According to DFT-r2SCAN, hexagonal hafnium vanadium boride HfVB₄ in #191 has an E_form of -0.89 eV atom⁻¹.

At the DFT-r2SCAN level, Ta5Ru6Rh in Immm shows an E_form of -0.41 eV atom⁻¹.

At the r2SCAN+rVV10 level, cubic Pd-In compound PdIn₂ in #225 shows an E_form of -0.47 eV atom⁻¹.

According to DFT-r2SCAN, perovskite CaMnO₃ in #62 has an E_form of -2.62 eV atom⁻¹. As measured, it has a formation enthalpy of -1238 kJ/mol, or -2.566 eV/atom (powder).

According to DFT-r2SCAN, chalcopyrite BeSiAs2 in I-42d has an E_form of -0.30 eV atom⁻¹.

According to DFT-HSE06, TaNb2O7F in Cmmm has an E_form of -2.87 eV atom⁻¹.

At the optB86b-vdW level, rhombohedral Ba-Pd-Ga compound Ba₂PdGa in #160 shows an E_form of -0.53 eV atom⁻¹.

According to r2SCANh, triclinic sodium barium molybdenum arsenide Na₁₅Ba₁₂MoAs₁₆ in #1 has an E_form of -0.95 eV atom⁻¹.